WSn2SiO8 in R3m / r2SCAN meta-GGA / calculated electronic band gap 2.28 eV
CdHg2Zn3O6 in Cm / TPSS / calculated electronic band gap 0.00 eV
Pt3SSe3Te2 in P3m1 / PBE+D3(BJ) / calculated electronic band gap 0.00 eV
TaTi2HfSi4 in Pmmm, external pressure of 16 GPa / DFT-LDA / calculated electronic band gap 0.00 eV
PtIr7 in Cmmm / PBEsol+SOC / calculated electronic band gap 0.00 eV
WSeTe in P-6m2 / PBE+D3(BJ) / calculated electronic band gap 0.73 eV
beta-Sn3N4 in P63/m, -2% biaxial strain in the (0001) plane / r2SCAN meta-GGA / calculated electronic band gap 0.71 eV; vs experimental value: unstrained Sn3N4 (γ, spinel, Fd-3m): band gap 1.6 eV (direct, approximate)
hydrogen sulfide in P4_2nm / rev-vdW-DF2 / calculated electronic band gap 4.31 eV
M'-yttrium tantalate / DFT-LDA / calculated electronic band gap 3.95 eV; vs experimental value: optical gap 5.1 eV (at an unstated temperature, from absorption and luminescence, on a powder)
Cs2SiSe3 in C2/m / PBE+D3(BJ) / calculated electronic band gap 2.08 eV
CoZrAs in P4_2/mmc / r2SCAN meta-GGA / calculated electronic band gap 0.00 eV
VGe2Sb in P3m1, external pressure of 4 GPa / r2SCAN+rVV10 / calculated electronic band gap 0.00 eV
ordered AlSe0.625S0.375 in Pm, biaxially strained by +1.6% in the (001) plane / PBE+D3 / calculated electronic band gap 1.06 eV
InCu3 in Pm-3m / DFT (PBEsol) / calculated electronic band gap 0.00 eV
AlRbPBr in Cc, biaxially strained by +0.5% in the (100) plane / HSE06 hybrid DFT / calculated electronic band gap 2.89 eV
zinc blende boron phosphide in F-43m / GW (G₀W₀@PBE) / calculated electronic band gap 1.92 eV; vs experimental value: band gap 2.0 eV (zinc blende)